Calculated properties

formula	symmetry	case	theory	result	lab value
Si3GeN4SeO	P1	biaxial ε∥ = -0.75%, (100) plane	DFT (PBEsol)	strain energy per atom 1.509 meV/atom; ⟨σ∥⟩ (tension positive) -2.408 GPa	-
MoC2	P6222	-	DFT (PBE)	V/N 8.8 Å³ per atom	-
Al2GaAs3	I-4m2	-	DFT (PBEsol)	calculated lowest direct bandgap 1.213 eV	-
SrAg2ZrS4	Cmm2	-	r2SCAN meta-GGA	V/N 22.2 Å³ per atom	-
silver cobalt oxide (AgCoO2)	R-3m	-	DFT (PBEsol)	volumetric mass density 7.961 g cm⁻³; average nearest-neighbor distance 2.074 Å; cell parameter a 2.801 Å	a = 2.873, c = 18.336 Å (3-layer polytype, powder)
LaTaO4	P-4m2	-	SevenNet-l3i5 (machine-learned potential)	V/N 12.8 Å³ per atom	LaTaO4 (Cmc21): volume 13.72 Å³/atom (diffraction)
SnZrHfO6	P3m1	pressure: 15 GPa	GW (G0W0 from PBE)	calculated lowest direct bandgap 4.565 eV	-
Ta2VTi2C5	R-3m	biaxial ε∥ = -1.5%, (0001) plane	DFT (PBEsol)	V/N 9.9 Å³ per atom	-